1. α-quartz SiO2 (space group P3221), +3% uniaxial strain along [0001], other dimensions held: GGA-PBE average nearest-neighbor distance ⟨d_NN⟩ 1.627 angstrom, shortest center-to-vertex distance in the O coordination polyhedron 1.627 angstrom, longest O bond length in the first coordination shell 1.629 angstrom
2. trigonal C5Si (space group P-3m1): GGA-PBEsol volume per atom 7.2 Å³ per atom
3. BiSbS3, 2D sheet: rev-vdW-DF2 ionization potential 6.25 eV
4. trigonal TiSn2S3Se3 (space group P3m1): r²SCAN (remark: doubtful: it includes the strain energy of another functional's geometry) formation enthalpy -0.74 eV/atom
5. TiTaNbRu3 (space group Amm2): GGA-PBEsol formation enthalpy -0.41 eV/atom
6. SnPb2SeTe2 (space group P-3m1): HSE theoretical direct band gap 0.741 eV
7. tetragonal CsRbFCl (space group P4mm): SevenNet-l3i5 (machine-learned potential) shear modulus (VRH average) 3.83 GPa, Young's modulus E in the Hill approximation 10.42 GPa, elastic stiffness constant C11 24.69 GPa, elastic stiffness constant C12 11.37 GPa, elastic stiffness constant C13 6.31 GPa, elastic stiffness constant C33 16.79 GPa
8. monoclinic Ge2Sc2Te5 (space group Cm): r²SCAN (remark: doubtful: it includes the strain energy of another functional's geometry) formation enthalpy -0.77 eV/atom
9. Nb3CN2 (space group P-3m1), -1.2% biaxial strain in the (0001) plane: GGA-PBEsol lattice parameter along the a axis 3.070 angstrom, c lattice constant 7.760 angstrom, mass per unit volume 8.355 g/cm^3, average nearest-neighbor distance ⟨d_NN⟩ 2.182 angstrom, shortest center-to-vertex distance in the C coordination polyhedron 2.171 angstrom, longest C bond length in the first coordination shell 2.171 angstrom
10. tetragonal Sr2ZrSnO6 (space group P4/mmm): HSE theoretical energy gap 5.70 eV
11. monoclinic KFeCl4 (space group P2_1/c), magnetic moments reversed on every other (010) plane: GGA-PBEsol theoretical direct band gap 1.320 eV
12. orthorhombic CaSeO4 (space group Cmcm): r²SCAN formation enthalpy -1.81 eV/atom; vs experiment: CaSeO4 (phase not stated): formation enthalpy = -265.25 kcal/mol (298 K)
13. tetragonal LuPtBi (space group P4/nmm): PET-OMAD-S (machine-learned potential) ΔE relative to the F-43m configuration 234.8 meV per atom
14. Ba2Sr2Co3F14 (space group P-62m): PBE+U maximum local spin moment 2.770 Bohr magnetons
15. tetragonal In2ScAlN4 (space group I-4): r²SCAN m_e* 0.32 m_e
16. trigonal ordered Si0.5Ge0.5 (space group P3m1): GFN1-xTB (tight binding) volume per atom 23.0 Å³ per atom
17. pyrochlore In2Ge2O7, uniaxial [111] strain of +1.2%: HSE06@PBE theoretical energy gap 2.64 eV; vs experiment: unstrained In2Ge2O7 (C2/m): band gap = 4.43 eV
18. TiVC2 (space group P4/mmm), on the lattice of TiNbC2: GGA-PBE D(E) averaged from about 0.2 eV below to about 0.2 eV above E_F 0.519 states/eV per atom, mean Fermi velocity ⟨v_F⟩ 3.710 10⁵ m/s, direction-averaged Drude plasma frequency 4.468 eV, bare in-plane plasma frequency ω_p,ab 4.164 eV, free-carrier plasma energy in the c direction 5.021 eV, ρ × λ (directional average) 10.21 10⁻¹⁶ Ω m²
19. cubic Ba2ZnSO6 (space group Fm-3m): GGA-PBE formation enthalpy -1.68 eV/atom
20. MgCdSn2O6 (space group Pmn21): GGA-PBEsol (remark: doubtful) hole effective mass (harmonic mean over directions) 2.248 m_e
21. cubic SrF2 (space group Fm-3m): GGA-PBEsol volume per atom 15.9 Å³ per atom; vs experiment: volume = 16.26 Å³/atom (diffraction)
22. GaBAsSb (space group R3m), on the lattice of InBAsSb: GGA-PBE average nearest-neighbor distance ⟨d_NN⟩ 2.323 angstrom, Ga-site bond length averaged over the 4 nearest neighbours 2.604 angstrom
23. monoclinic ZrO2 (space group C2/m): GGA-PBEsol formation enthalpy -3.47 eV/atom; vs experiment: ZrO2 (phase not stated): formation enthalpy = -1100.6 kJ/mol, or -3.8023 eV/atom (298 K)
24. SnSSe, 2D sheet, +0.75% in-plane uniaxial strain perpendicular to the shortest lattice vector: GGA-PBE (remark: doubtful) E_vac − E_CBM 5.46 eV
25. monoclinic ordered Cd0.25Zn0.75O (space group Pm): r²SCAN (remark: doubtful: it includes the strain energy of another functional's geometry) formation enthalpy -1.49 eV/atom
26. L12 Fe3Ga: GGA-PBE magnetization M 1.75 μB/atom
27. CuTe2Br (space group P21/c), on the lattice of CuTe2I: r2SCAN+D4 theoretical energy gap 0.84 eV; vs experiment: unstrained CuTe2Br (P21/c): optical gap = 1.2 eV (single crystal, 298 K, spectral reflectance)
28. tetragonal LaAgMo2O6 (space group P4/mmm), external pressure of 8 GPa: MACE-MPA-0 (machine-learned potential) volume per atom 12.8 Å³ per atom
29. hexagonal NiPd (space group P-6m2): PET-OMat-S (machine-learned potential) elastic stiffness constant C44 44.49 GPa, polycrystalline Poisson's ratio ν (Hill average) 0.360, longitudinal sound velocity v_l (polycrystalline) 4.948 km s⁻¹, isotropic aggregate V_S 2.312 km s⁻¹, Debye temperature from elastic constants 326.9 K
30. tetragonal HfVN2 (space group P4/mmm): SevenNet-0 (machine-learned potential) volume per atom 10.5 Å³ per atom
31. orthorhombic ordered Hf0.5Ti0.5Ge (space group Pmma), -3.6% uniaxial deformation along [001], cell otherwise fixed: GGA-PBEsol D(E) averaged from about 0.2 eV below to about 0.2 eV above E_F 0.480 states/eV per atom, stress along the uniaxial loading direction (positive for tension) -5.120 GPa
32. tetragonal AgLiSe (space group P4/mmm): WC (remark: doubtful: it includes the strain energy of another functional's geometry) formation enthalpy -0.40 eV/atom